half-Heusler hafnium nickel tin, temperature: 300 | HSE06 | lattice thermal conductivity along c at 300 K by the Boltzmann equation in HSE06: 18.84 W/(m K) [experiment: thermal conductivity = 6.7 W/(m K) (300 K)]
tetragonal O9S2Sb2 (space group P4_12_12, tetragonal) | r²SCAN | bulk modulus: 20 GPa
cubic Co2GeV (space group Fm-3m, cubic) | r²SCAN | calculated band gap: 0.00 eV
orthorhombic HgMg2Te3 (space group Cmc2_1, orthorhombic) | MPB, on r2SCAN with the gap of HSE06 | least pitch of two waveguides at 1550 nm: 1535 nm
Mg3Nb2O8 (space group C2/m) | r²SCAN | net moment: 0.00 μB per atom
rhombohedral Pd3Rh2 (space group R-3m, rhombohedral) | r²SCAN | density: 12.09 g/cm³ | energy above competing phases: 33 meV/atom | cohesive energy: 4.60 eV/atom | states at Fermi level: 1.64 per eV per atom
monoclinic Lu2PbTe4 (space group P2/m, monoclinic), temperature: 600, carriers: electrons, doping: 19 | r2SCAN's bands with HSE06's correction to the gap (with spin-orbit coupling) | calculated band gap with spin-orbit coupling: 1.18 eV
tetragonal Ag2BGaSe4 (space group I-4, tetragonal), (110) slab | r²SCAN | surface energy: 0.55 J/m²
defect chalcopyrite cadmium aluminum selenide (space group I-4, tetragonal) | strained cells' stresses (r2SCAN+rVV10) | longitudinal modulus, as AMSET was given it: 69 GPa
Zr3CoSi3 (space group C2/m) | r²SCAN | width of the hyperbolic range of photon energy: 0.00 eV | chroma C*: 4 | lightness L*: 75 | redness a*: 2 | yellowness b*: 4 | least plasma energy over polarisations: 1.56 eV
tetragonal AsCaRb (space group P4/nmm, tetragonal) | phonons at Γ and the response to a field (r2SCAN+rVV10) | static permittivity, as AMSET was given it: 10.9 | polar phonon's effective energy: 16 meV
monoclinic FeMg3O4 (space group C2/m, monoclinic), temperature: 300 | Boltzmann equation in the hybrid HSE06 (remark: without scattering by spins) | mean lattice thermal conductivity at 300 K by the Boltzmann equation in HSE06: 18.18 W/(m K) | lattice thermal conductivity in its worst direction at 300 K by the Boltzmann equation in HSE06: 15.57 W/(m K) | ratio of the best direction's lattice thermal conductivity to the worst's at 300 K by the Boltzmann equation in HSE06: 1.36
tetragonal Cd2S4Si (space group I-4, tetragonal), carriers: both | PBEsol, with HSE06's band energies (remark: not converged) | hole mobility along c, where the crystal is tetragonal, trigonal or hexagonal: 0.0 cm²/(V s)
rhombohedral Ni2Sc3 (space group R-3, rhombohedral) | G0W0@r2SCAN | lifetime of electrons at 2 eV by G0W0: 3.02 fs | inelastic mean free path of electrons at 2 eV by G0W0: 0.5 nm | inelastic mean free path of electrons at 5 eV by G0W0: 0.2 nm | lifetime of holes at 2 eV by G0W0: 6.0 fs | inelastic mean free path of holes at 2 eV by G0W0: 0.3 nm
hexagonal Sc5Tl4 (space group P6_3/mcm, hexagonal) | r²SCAN (remark: the magnetic order is undecided) | largest atomic moment: 0.21 μB | magnetisation: 0.05 T | size of the spin polarisation at Fermi level: 34 % | lead of parallel spins over the best other order: 1 meV per magnetic atom
tetragonal dinickel boride (Ni2B) (space group I4/mcm, tetragonal) | the RPA on the volume (on r2SCAN's orbitals) | volume by the RPA: 8.81 Å³ per atom [experiment: volume = 8.82 Å³/atom (diffraction)]